Calculations on GdCuOSe (space group P4/nmm) with r²SCAN yield a volume of 17 Å³ per atom.

With PET-OMat-S (machine-learned potential), we obtain for epsilon1-Cu3Ge (space group Pmmn) (+1.5% biaxial strain in the (001) plane) (remark: without LO-TO splitting) a highest zone-center phonon of 220 cm⁻¹.

With HSE06, we obtain for monoclinic Sn3Pb3SeS5 (space group Cm) (ε_biax = -1.5% in the (100) plane) (remark: without LO-TO splitting) a highest zone-center phonon of 240 cm⁻¹.

With r²SCAN+D3(BJ)-ATM, we obtain for rhombohedral LuRb3Cl6 (space group R-3) an electron effective mass of 0.48 electron masses.

With HSE06, we obtain for monoclinic GaScO3 (space group C2/m) a computed band gap of 3.9 eV.

With PBEsol, we obtain for δ′-NbN (space group P63/mmc) (at 5 GPa) an elastic constant C13 of 199.3 GPa, an elastic constant C33 of 691.5 GPa, an elastic constant C44 of 226.4 GPa, a Poisson's ratio (Hill average) of 0.249, a longitudinal speed of sound in a polycrystal of 8.721 km/s and a transverse speed of sound in a polycrystal of 5.043 km/s. Measurements on NbN (hexagonal epsilon-NbN, P63/mmc) at ambient pressure find a Poisson's ratio of 0.272 (ceramic, 300 K, ultrasonic interferometry), a longitudinal speed of sound of 8.77 km/s (ceramic, 300 K, ultrasonic interferometry) and a transverse speed of sound of 4.91 km/s (ceramic, 300 K, ultrasonic interferometry).

Calculations on cubic OsScNaH6 (space group F-43m) with PBEsol yield an electron effective mass of 0.84 electron masses.

With PBEsol, we obtain for orthorhombic AuMoTi2 (space group Ama2) a volume of 16 Å³ per atom.

With r²SCAN, we obtain for orthorhombic TiSiTaC3 (space group Imm2) a density of states within about 0.2 eV of the Fermi level of 0.245 states/eV per atom, a Drude plasma energy (mean over directions) of 5.264 eV and a resistivity times mean free path, ρλ (mean over directions) of 12.34 10⁻¹⁶ Ω m².

With PBEsol, we obtain for trigonal Zn2Cu2ZrSr (space group P-3m1) an elastic constant C33 of 96.65 GPa, an elastic constant C44 of 14.08 GPa, a Drude plasma energy (mean over directions) of 4.227 eV, a Drude plasma energy (in the basal plane) of 5.000 eV, a resistivity times mean free path, ρλ (mean over directions) of 13.93 10⁻¹⁶ Ω m² and a resistivity times mean free path, ρλ (in the basal plane) of 10.23 10⁻¹⁶ Ω m².

Calculations on Sc2AlN3 (space group P21/m) with LDA (remark: doubtful) yield an electron effective mass of 0.30 electron masses.

Calculations on triclinic AuLiSrGeS2Se2 (space group P1) with HISS yield an electron effective mass of 0.40 electron masses.

Calculations on tetragonal Ni2Co (space group I4/mmm) with LDA yield a density of states within about 0.2 eV of the Fermi level of 1.018 states/eV per atom, a mean Fermi velocity of 3.350 10⁵ m/s, a spin polarisation near the Fermi level of -69.46 % and a largest spin moment on one atom of 1.774 μB.

With PBEsol, we obtain for HfSi2GeSe8 (space group Cmm2) a formation energy of -0.3 eV per atom.

Calculations on hexagonal ReTe2 (space group P-6m2) with r²SCAN+rVV10 (remark: without LO-TO splitting) yield a highest zone-center phonon of 226 cm⁻¹.

With PBEsol, we obtain for rhombohedral HgSnSbBi (space group R3m) an elastic Debye temperature of 110.1 K.